{"formula": "(110) Zn4AuCa5 surface", "sg": "P4/mmm", "case": "5.1 Å thin film", "xc": "r2SCAN meta-GGA", "work function [eV]": 2.8}
{"formula": "Ti4In2C", "sg": "I41/amd", "case": "(001) surface, 6.4 Å film", "xc": "HSE12s", "work function [eV]": 3.9}
{"formula": "UHg2", "sg": "P6/mmm", "case": "(10-10) surface, 8.8 Å film", "xc": "HSEsol", "work function [eV]": 4.5}
{"formula": "Pd8SnAs2", "sg": "P-1", "case": "(100) surface, 8.9 Å film", "xc": "HSE06 hybrid DFT", "work function [eV]": 4.8}
{"formula": "(110) AlAuTi surface", "sg": "I4mm", "case": "10.4 Å thin film", "xc": "HSE06 hybrid DFT", "work function [eV]": 4.3}
{"formula": "BaYZn2Ge2", "sg": "P-3m1", "case": "(11-20) surface, 6.4 Å film", "xc": "rev-vdW-DF2", "work function [eV]": 3.8}
{"formula": "(010) Mo8W3Nb surface", "sg": "Cmmm", "case": "9.4 Å thin film", "xc": "GGA-PBEsol", "work function [eV]": 4.2}
{"formula": "(100) NiCoLaP2 surface", "sg": "I-4m2", "case": "3.8 Å thin film", "xc": "BEEF-vdW", "work function [eV]": 4.7}
{"formula": "(100) NiLaSrO4 surface", "sg": "I4mm", "case": "5.7 Å thin film", "xc": "HSE06 hybrid DFT", "work function [eV]": 4.5}
{"formula": "(010) Al5Co4Si surface", "sg": "C2/m", "case": "7.9 Å thin film", "xc": "GGA-PBEsol", "work function [eV]": 4.7}
{"formula": "HfTi2Al2", "sg": "P4/mbm", "case": "(100) surface, 14.7 Å film", "xc": "GGA-PBEsol", "work function [eV]": 3.9}
{"formula": "(110) MoW2Ta surface", "sg": "Fm-3m", "case": "9.0 Å thin film", "xc": "r²SCAN+SOC", "work function [eV]": 4.7}
{"formula": "(11-20) HfTiCrN3 surface", "sg": "P3m1", "case": "7.7 Å thin film", "xc": "GGA-PBEsol", "remark": "not the ground state", "work function [eV]": 3.5}
{"formula": "(0001) Cu3Ni2Mg surface", "sg": "R-3m", "case": "6.3 Å thin film", "xc": "HSE06 hybrid DFT", "work function [eV]": 4.2}
{"formula": "(100) Pt3Ti surface", "sg": "I4/mmm", "case": "9.7 Å thin film", "lab value": "Pt3Ti (Pm-3m): work function 5.02 eV (single crystal, (111) face, ultraviolet photoelectron spectroscopy)", "xc": "DFT-LDA", "work function [eV]": 5.1}
{"formula": "(100) W8Nb surface", "sg": "I4/mmm", "case": "14.3 Å thin film", "xc": "r2SCAN meta-GGA", "work function [eV]": 4.4}
{"formula": "BiCuCa", "case": "(110)-cut slab, thickness ≈ 9 Å, Ba substituted for the outermost Ca", "xc": "GGA-PBEsol", "work function [eV]": 2.2}
{"formula": "(001) In6TiSc5 surface", "sg": "Immm", "case": "13.3 Å thin film", "xc": "r2SCAN meta-GGA", "work function [eV]": 3.9}
{"formula": "YSc2Sb3", "sg": "I4/mmm", "case": "(100) surface, 8.4 Å film", "xc": "r2SCAN meta-GGA", "work function [eV]": 4.1}
{"formula": "(010) Au4Pd3 surface", "sg": "Immm", "case": "5.9 Å thin film", "xc": "MS0", "work function [eV]": 5.2}
{"formula": "ZrNi2Al5", "sg": "I4/mmm", "case": "(100) surface, 4.0 Å film", "xc": "r2SCAN meta-GGA", "work function [eV]": 4.3}
{"formula": "Ti3Ga", "sg": "Pm-3m", "case": "(111) surface, 13.7 Å film", "xc": "DFT-LDA", "work function [eV]": 4.5}
{"formula": "(110) Cu4PdMg5 surface", "sg": "P4/mmm", "case": "6.6 Å thin film", "xc": "GGA-PBEsol", "work function [eV]": 4.1}
{"formula": "(100) Pt3LaSb surface", "sg": "I4mm", "case": "12.5 Å thin film", "xc": "r2SCAN meta-GGA", "work function [eV]": 3.8}
{"formula": "Tl2WCl4Br2", "sg": "C2/m", "case": "(110) surface, 11.4 Å film", "xc": "rev-vdW-DF2", "work function [eV]": 4.7}
{"formula": "(001) MoNb2 surface", "sg": "I4/mmm", "case": "4.9 Å thin film", "xc": "MS-B86bl", "work function [eV]": 3.4}
{"formula": "(100) TiSiNbGe3 surface", "sg": "C2", "case": "6.4 Å thin film", "xc": "rev-vdW-DF2", "work function [eV]": 4.3}
{"formula": "(110) Cu2PdPt surface", "sg": "Fm-3m", "case": "4.2 Å thin film", "xc": "r²SCAN+SOC", "work function [eV]": 5.2}
{"formula": "AgAl3", "sg": "P4/nmm", "case": "(001) surface, 15.8 Å film", "xc": "GGA-PBEsol", "work function [eV]": 4.7}
{"formula": "VTe4", "sg": "P4/nbm", "case": "2D slab, 2-layer", "xc": "HSE06+D3(BJ)", "work function [eV]": 5.2}
{"formula": "CaZn3Ge2", "sg": "C2/m", "case": "(100) surface, 14.4 Å film", "xc": "vdW-DF2", "work function [eV]": 3.9}
{"formula": "(10-10) ScCaSe2 surface", "sg": "R-3m", "case": "4.5 Å thin film", "xc": "SOGGA", "work function [eV]": 3.0}